First-principles data

[LDA+U] cubic perovskite RbMgF₃ in Pm3̄m, no. 221 (remark: without LO-TO splitting): maximum zone-center phonon frequency (no LO-TO splitting) = 455 cm⁻¹
[GGA-PBEsol] In2GaAl2P5 in R3m, +1.2% uniaxial strain along [1-100] (remark: without LO-TO splitting): maximum zone-center phonon frequency (no LO-TO splitting) = 449 cm⁻¹
[PET-MAD-S 1.6 (machine-learned potential)] Zn₂SeTe in P3m1, no. 156 (remark: without LO-TO splitting): maximum zone-center phonon frequency (no LO-TO splitting) = 207 cm⁻¹
[MACE-MPA-0 (machine-learned potential)] Zn₃Cd₃STe₅ in Pmmm, no. 47 (remark: without LO-TO splitting): maximum zone-center phonon frequency (no LO-TO splitting) = 198 cm⁻¹
[GGA-PBE] zincblende GaAs, -1.5% biaxial strain in the (110) plane (remark: without LO-TO splitting): maximum zone-center phonon frequency (no LO-TO splitting) = 263 cm⁻¹ [measured: unstrained GaAs (F-43m): highest zone-centre phonon = 268.2 cm⁻¹ (far-infrared ellipsometry)]
[EAM (force field)] WNi₂Cu in Fm3̄m, no. 225 (remark: without LO-TO splitting): maximum zone-center phonon frequency (no LO-TO splitting) = 242 cm⁻¹
[revPBE+D3(BJ)] tetragonal SiS₂ (remark: doubtful: it relaxed to a cell whose proportions differ from the given one's by over 8%; without LO-TO splitting): maximum zone-center phonon frequency (no LO-TO splitting) = 554 cm⁻¹ [measured: SiS2 (bulk chain structure of edge-sharing tetrahedra, Ibam): highest zone-centre phonon = 630 cm⁻¹ (Raman)]
[PET-OMAD-S (machine-learned potential)] Pt3Zn3Ge2 in R3m (remark: without LO-TO splitting): maximum zone-center phonon frequency (no LO-TO splitting) = 238 cm⁻¹
[PET-OMat-S (machine-learned potential)] AlNbO₄ in P4̄2₁m, no. 113 (remark: without LO-TO splitting): maximum zone-center phonon frequency (no LO-TO splitting) = 881 cm⁻¹
[EAM (force field)] 4H-Cu in P6₃/mmc, no. 194, +0.5% uniaxial strain along [11-20] (remark: without LO-TO splitting): maximum zone-center phonon frequency (no LO-TO splitting) = 259 cm⁻¹
[GGA-PBE] RbLuS₂ in R3̄m, no. 166 (remark: without LO-TO splitting): maximum zone-center phonon frequency (no LO-TO splitting) = 272 cm⁻¹
[PBE+D3(BJ)] ZrSe₂ in P3̄m1, no. 164 (remark: without LO-TO splitting): maximum zone-center phonon frequency (no LO-TO splitting) = 250 cm⁻¹
[GGA-PBEsol] HfZrO4 in P-4m2, +1.6% biaxial strain in the (001) plane (remark: without LO-TO splitting): maximum zone-center phonon frequency (no LO-TO splitting) = 642 cm⁻¹
[DFT-LDA] Heusler FeCo2Ge in Fm-3m (remark: without LO-TO splitting): maximum zone-center phonon frequency (no LO-TO splitting) = 260 cm⁻¹
[GGA-PBEsol] AlB2-type NbB₂ (remark: without LO-TO splitting): maximum zone-center phonon frequency (no LO-TO splitting) = 811 cm⁻¹
[SevenNet-0 (machine-learned potential)] B1-MoN in Fm-3m (remark: without LO-TO splitting): maximum zone-center phonon frequency (no LO-TO splitting) = 302 cm⁻¹
[GGA-PBEsol] Zn₂SSe in P3m1, no. 156, +2.4% biaxial strain in the (0001) plane (remark: without LO-TO splitting): maximum zone-center phonon frequency (no LO-TO splitting) = 325 cm⁻¹
[r2SCAN meta-GGA] B2 ScAl in Pm3̄m, no. 221 (remark: without LO-TO splitting): maximum zone-center phonon frequency (no LO-TO splitting) = 294 cm⁻¹
[PET-OMat-S (machine-learned potential)] GeVN2F2 in Pm (remark: without LO-TO splitting): maximum zone-center phonon frequency (no LO-TO splitting) = 826 cm⁻¹
[GGA-PBEsol] MgZn₃O₄ in R3m, no. 160 (remark: without LO-TO splitting): maximum zone-center phonon frequency (no LO-TO splitting) = 596 cm⁻¹
[MACE-MPA-0 (machine-learned potential)] LuAlO₃ in R3m, no. 160 (remark: without LO-TO splitting): maximum zone-center phonon frequency (no LO-TO splitting) = 630 cm⁻¹
[SevenNet-0 (machine-learned potential)] HfZrNb₂O₈ in C222, no. 21 (remark: without LO-TO splitting): maximum zone-center phonon frequency (no LO-TO splitting) = 658 cm⁻¹
[PBE+D3(BJ)] hcp Ag, +1.5% biaxial strain in the (0001) plane (remark: without LO-TO splitting): maximum zone-center phonon frequency (no LO-TO splitting) = 184 cm⁻¹
[GGA-PBEsol] TiSi2C3 in P3m1 (remark: without LO-TO splitting): maximum zone-center phonon frequency (no LO-TO splitting) = 864 cm⁻¹
[MACE-MPA-0 (machine-learned potential)] In₂GaAlO₆ in Cm, no. 8 (remark: without LO-TO splitting): maximum zone-center phonon frequency (no LO-TO splitting) = 676 cm⁻¹
[r2SCAN meta-GGA] OsO3 in Pm-3m (remark: without LO-TO splitting): maximum zone-center phonon frequency (no LO-TO splitting) = 727 cm⁻¹
[GGA-PBEsol] tetragonal WO₃ in P4/nmm, no. 129, +1% uniaxial strain along [110] (remark: without LO-TO splitting): maximum zone-center phonon frequency (no LO-TO splitting) = 1016 cm⁻¹
[PBE+D3(BJ)] InGaSSe in P6̄m2, no. 187 (remark: without LO-TO splitting): maximum zone-center phonon frequency (no LO-TO splitting) = 316 cm⁻¹
[GGA-PBEsol] RbCaF₃ in Pm3̄m, no. 221 (remark: without LO-TO splitting): maximum zone-center phonon frequency (no LO-TO splitting) = 400 cm⁻¹
[PET-MAD-S 1.6 (machine-learned potential)] TaNbMo₃ in Cm, no. 8 (remark: without LO-TO splitting): maximum zone-center phonon frequency (no LO-TO splitting) = 227 cm⁻¹
[PBE+D3(BJ)] Sb₂Se₂Te in R3̄m, no. 166, +1% biaxial strain in the (0001) plane (remark: without LO-TO splitting): maximum zone-center phonon frequency (no LO-TO splitting) = 188 cm⁻¹
[GGA-PBEsol] L12 Au₃Ni (remark: without LO-TO splitting): maximum zone-center phonon frequency (no LO-TO splitting) = 178 cm⁻¹